Formation energy, by material and method

MgSO3·6H2O (R3)
- calculated, r2SCAN+rVV10: -1.3 eV/atom
- expt.: -2817.5 kJ/mol for MgSO3(H2O)6, or -1.2696 eV/atom (formation enthalpy, hexagonal, 298 K)
- expt.: -2819 kJ/mol for MgSO3(H2O)6, or -1.27 eV/atom (formation enthalpy, 298 K)

pyrochroite Mn(OH)2 (P-3m1)
- calculated, r2SCAN+U: -1.471 eV/atom
- calculated, r2SCAN: -1.388 eV/atom
- calculated, r2SCAN+U+rVV10: -1.466 eV/atom
- calculated, r2SCAN+rVV10: -1.417 eV/atom
- expt.: -166.2 kcal/mol, or -1.441 eV/atom (formation enthalpy, 298 K)
- expt.: -693.5 kJ/mol, or -1.438 eV/atom (formation enthalpy, 298 K)

AuPb2 (I4/mcm)
- calculated, PBE: -0.089 eV/atom
- calculated, MACE-MPA-0 (machine-learned potential): -0.075 eV/atom
- calculated, PET-OMAD-S (machine-learned potential): -0.072 eV/atom
- calculated, r2SCAN: -0.084 eV/atom
- expt.: -1.5 kcal/mol, or -0.0217 eV/atom (formation enthalpy, 298 K)
- expt.: -9.601 kJ/mol, or -0.03317 eV/atom (formation enthalpy, 298 K, drop solution calorimetry in liquid lead)
- expt.: -9.61 kJ/mol, or -0.0332 eV per atom (formation enthalpy, at 298 K, by solution calorimetry in liquid lead)
- expt.: -6.3 kJ/mol, or -0.0218 eV/atom (formation enthalpy, tetragonal, 298 K)

KBrF4 (I4/mcm)
- calculated, PBE: -1.673 eV/atom
- calculated, r2SCAN+rVV10: -1.779 eV/atom
- calculated, PBEsol: -1.741 eV/atom
- calculated, HSE06+D3: -1.683 eV/atom
- calculated, PBE0: -1.64 eV/atom
- calculated, PET-MAD-S 1.6 (machine-learned potential): -1.799 eV/atom
- calculated, r2SCAN: -1.744 eV/atom
- calculated, HSE06: -1.636 eV/atom
- expt.: -967.4 kJ/mol, or -1.671 eV/atom (formation enthalpy, quoted from Shagalov's 2010 dissertation)